Simulation summary

DFT (r2SCAN) gives AlB2-type B2Sc (P6/mmm) (1.5 GPa) a volume of 10.0 Å³/atom. When B2Sc (P6/mmm) at ambient pressure is measured, the volume is 10.08 Å³/atom (diffraction).

PET-OMat-S (machine-learned potential) gives defect chalcopyrite CdGa2Se4 (I-4) a volume of 27.1 Å³/atom. When it is measured, the volume is 25.28 Å³/atom (diffraction).

LAK predicts that L1₂-ordered AgPt3 has a volume of 16.6 Å³/atom. When it is measured, the volume is 14.83 Å³/atom (diffraction).

PET-OMAD-S (machine-learned potential) predicts that cubic Mg2Sn (1 GPa) has a volume of 25.0 Å³/atom. Experiment gives Mg2Sn (Fm-3m) at ambient pressure a volume of 25.73 Å³/atom (diffraction).

DFT-PBEsol predicts that cubic O3Re (Pm-3m) (biaxially strained by -1.2% in the (001) plane) has a volume of 12.9 Å³/atom. In experiments on unstrained O3Re (Pm-3m), the volume is 13.02 Å³/atom (diffraction).

DFT-PBE predicts that rhombohedral Bi (R-3m) has a volume of 36.8 Å³/atom. Experimentally, Bi (R-3m) has a volume of 35.38 Å³/atom (diffraction).

PET-MAD-S 1.6+D3(BJ) (machine-learned potential) predicts that AlAsInP (P3m1) (biaxially strained by -0.75% in the (0001) plane) has a volume of 23.7 Å³/atom.

PET-OMAD-S (machine-learned potential) gives GaN2Sc (R-3m) a volume of 10.3 Å³/atom.